Computed values

With r²SCAN, we obtain for monoclinic InVO4 (C2/m, No. 12) an average volume per atom of 13.8 A^3/atom. In experiments on InVO4 (Cmcm), the volume is 13.53 Å³/atom (diffraction).

Calculations on monoclinic RuNF2 (P2_1/c, No. 14) with r2SCAN+rVV10 yield an average volume per atom of 11.2 A^3/atom.

With r²SCAN, we obtain for Ti2V5Al (P4/mmm) an average volume per atom of 15.2 A^3/atom.

With r²SCAN, we obtain for orthorhombic InAl3O6 (Pbca, No. 61) an average volume per atom of 10.8 A^3/atom.